Calculated properties

NaAlTe$_{2}$ (P$\bar{3}$m1) | BEEF-vdW | calculated band gap: 0.77 eV
HgTe (P3221), -2% biaxial strain in the (11-20) plane | DFT (r2SCAN) | calculated band gap: 0.84 eV [lab value: unstrained HgTe (F-43m): band gap 0 eV (a semimetal, at an unstated temperature)]
Sr$_{2}$HfSe$_{4}$ (Pbam), in the Sr$_{2}$HfS$_{4}$ lattice | AM05 | calculated band gap: 0.71 eV
Na2KAt3 (P-3m1) | hybrid DFT (HSE06) | calculated band gap: 3.51 eV
V$_{2}$SiSb$_{3}$ (P$\bar{4}$m2), in the Ti$_{2}$SiSb$_{3}$ lattice | HISS+SOC | calculated band gap: 0.00 eV
hexagonal La2O3 (P-3m1) | DSH | calculated band gap: 6.34 eV [lab value: band gap 5.4 eV]
CsAu$_{2}$Cl$_{2}$I (P2$_{1}$/m) | GW (G0W0 from r2SCAN) | calculated band gap: 2.22 eV
Pd (Fm$\bar{3}$m) | HSE12s | calculated band gap: 0.00 eV [lab value: band gap 0 eV (a metal, no gap)]
AgInSn$_{2}$ (Pmm2) | v2-sregTM | calculated band gap: 0.00 eV
Pd$_{2}$Pt$_{2}$Al (C2/m), in the Ni$_{2}$Pt$_{2}$Al lattice | LDA (VWN) | calculated band gap: 0.00 eV
Pb$_{2}$Zn$_{3}$S$_{3}$Se$_{2}$ (R3m) | hybrid DFT (HSE06) | calculated band gap: 1.21 eV
Ag2CdSiSeTe3 (Cm), -3.6% biaxial strain in the (100) plane, other dimensions held | HISS | calculated band gap: 1.71 eV